Formula	Space group	System	Functional	Remark	Result	lab value
VNb6	R-3	+1.5% (0001) biaxial strain	OFR2	-	density of states within about 0.2 eV of the Fermi level 1.555 states/eV per atom	-
Pd5SrGe2	Immm	-	WC	-	density of states within about 0.2 eV of the Fermi level 0.422 states/eV per atom	-
Pt3GdGe	P4mm	same cell size and shape as ScPt3Ge	HSE	-	density of states within about 0.2 eV of the Fermi level 0.323 states/eV per atom; spin polarisation near the Fermi level -7.67 %; shear modulus (Hill average) 68.50 GPa; Young's modulus (Hill average) 179.5 GPa; elastic constant C11 245.0 GPa; elastic constant C12 145.3 GPa	-
Cu2NiAl3	P4mm	-	DFT-LDA	-	density of states within about 0.2 eV of the Fermi level 0.189 states/eV per atom	-
Mo2W3Ta2	R-3m	+2% (0001) biaxial strain	r²SCAN+SOC	-	density of states within about 0.2 eV of the Fermi level 0.387 states/eV per atom	-
PtCo3Al4	P4/mmm	+1.5% uniaxial strain along [110]	revTPSS	-	density of states within about 0.2 eV of the Fermi level 0.356 states/eV per atom	-
Ni3Mo	P63/mmc	-	vdW-DF-cx	-	density of states within about 0.2 eV of the Fermi level 1.052 states/eV per atom	-
Si3Se4	C2/m	-	GGA-PBEsol	-	density of states within about 0.2 eV of the Fermi level 0.295 states/eV per atom	-
SnNbSe4	-	2D sheet, +2% equibiaxial in-plane strain	GGA-PBEsol	-	density of states within about 0.2 eV of the Fermi level 0.482 states/eV per atom; energy relative to the unstrained cell 6.763 meV/atom; mean in-plane stress, positive in tension 1.291 N/m	-
nickel germanide	P63/mmc	-	AM05	-	density of states within about 0.2 eV of the Fermi level 0.473 states/eV per atom; mean Fermi velocity 6.805 10⁵ m/s	-
Nb3InN	Cmcm	-	AM05	-	density of states within about 0.2 eV of the Fermi level 0.695 states/eV per atom	-
Ru8Cr	I4/mmm	-	r²SCAN	-	density of states within about 0.2 eV of the Fermi level 1.142 states/eV per atom	-
AgLaCa	I4mm	-	HSE	-	density of states within about 0.2 eV of the Fermi level 0.934 states/eV per atom; mean Fermi velocity 3.929 10⁵ m/s	-
D019 Fe3Ge	P63/mmc	-1.2% biaxial strain in the (0001) plane	GGA-PBEsol	-	density of states within about 0.2 eV of the Fermi level 0.768 states/eV per atom; spin polarisation near the Fermi level -22.53 %; largest spin moment on one atom 2.062 μB; magnetocrystalline anisotropy (positive for an easy axis) 0.008 meV/atom; magnetocrystalline anisotropy per volume (positive for an easy axis) 0.116 MJ/m³; orbital moment of the most magnetic element 0.048 μB	unstrained Fe3Ge (hexagonal kagome, Mn3Sn type, P63/mmc): ordered moment 2 μB (for Fe)
Cu2YGeP	I4mm	same cell size and shape as YRu2GeP	HISS	doubtful	density of states within about 0.2 eV of the Fermi level 0.167 states/eV per atom	-
CoHf6Se2	P-62m	uniaxially strained by +2.4% along [1-100]	rVV10	-	density of states within about 0.2 eV of the Fermi level 0.574 states/eV per atom; energy relative to the unstrained cell 4.780 meV/atom; uniaxial stress, positive in tension 3.253 GPa	-
Sn2InAu4Sb	Pmm2	-	SCAN+rVV10	-	density of states within about 0.2 eV of the Fermi level 0.396 states/eV per atom	-
dimanganese boride	I4/mcm	pressure: 8 GPa	optB88-vdW	-	density of states within about 0.2 eV of the Fermi level 0.791 states/eV per atom	-
LaHg2Zn	Fm-3m	-	GGA-PBEsol	doubtful	density of states within about 0.2 eV of the Fermi level 0.375 states/eV per atom; mean Fermi velocity 9.555 10⁵ m/s	-
VGdO3	Pm-3m	same cell size and shape as PrVO3	PBEsol+U+SOC	-	density of states within about 0.2 eV of the Fermi level 0.536 states/eV per atom; largest orbital moment on one atom, in size 0.009 μB	-
Pb3NiSr	I4mm	-	r²SCAN	-	density of states within about 0.2 eV of the Fermi level 0.387 states/eV per atom	-
Sn3Ag4Ba2P	P-4m2	-	GGA-PBEsol	-	density of states within about 0.2 eV of the Fermi level 0.419 states/eV per atom	-
Ga2NiCo4Ag	R-3m	-	r²SCAN	-	density of states within about 0.2 eV of the Fermi level 0.836 states/eV per atom; spin polarisation near the Fermi level -57.24 %; largest spin moment on one atom 1.467 μB	-
Hf4C3O	R-3m	same cell size and shape as Ti4C3O	HSE	-	density of states within about 0.2 eV of the Fermi level 0.179 states/eV per atom	-
Al3Ru4Nb	Cmmm	-	r²SCAN	-	density of states within about 0.2 eV of the Fermi level 0.414 states/eV per atom	-
Pt3Re	P63/mmc	-	DFT-LDA	doubtful	density of states within about 0.2 eV of the Fermi level 0.944 states/eV per atom	-
Al3Fe5	Im-3m	+2% (001) biaxial strain	DFT-LDA	-	density of states within about 0.2 eV of the Fermi level 0.963 states/eV per atom; spin polarisation near the Fermi level -39.84 %; largest spin moment on one atom 2.092 μB; magnetocrystalline anisotropy (positive for an easy axis) 0.015 meV/atom; magnetocrystalline anisotropy per volume (positive for an easy axis) 0.223 MJ/m³; orbital moment of the most magnetic element 0.031 μB	-
Ta5TiNb2	Imm2	-	r²SCAN+rVV10	-	density of states within about 0.2 eV of the Fermi level 1.319 states/eV per atom	-
InMg2SrGe	I4mm	-	LAK	-	density of states within about 0.2 eV of the Fermi level 0.235 states/eV per atom	-
PtCo2	Cmcm	uniaxially strained by -2.4% along [100]	r²SCAN+rVV10	-	density of states within about 0.2 eV of the Fermi level 0.631 states/eV per atom; spin polarisation near the Fermi level -59.70 %; largest spin moment on one atom 2.010 μB; orbital moment of the most magnetic element 0.050 μB; energy relative to the unstrained cell 4.297 meV/atom; uniaxial stress, positive in tension -4.763 GPa	-
NiV	Pm-3m	-	r²SCAN+rVV10	-	density of states within about 0.2 eV of the Fermi level 1.146 states/eV per atom; mean Fermi velocity 2.957 10⁵ m/s; spin polarisation near the Fermi level 7.45 %; largest spin moment on one atom 1.568 μB	-
Co2Pd7	P-31m	-	DFT-LDA	-	density of states within about 0.2 eV of the Fermi level 1.184 states/eV per atom; spin polarisation near the Fermi level -56.80 %; largest spin moment on one atom 2.079 μB	-